{"compound": "OsTm2B6", "space_group": "Pbam", "method": "r2SCAN", "density of states at the Fermi level [per eV per atom]": 0.067}
{"compound": "AlSb2Te2BrCl4", "space_group": "C2/c", "method": "r2SCAN+rVV10", "V/N [Å3/atom]": 29, "measured": "volume 28.50 Å³/atom (100 K, diffraction)"}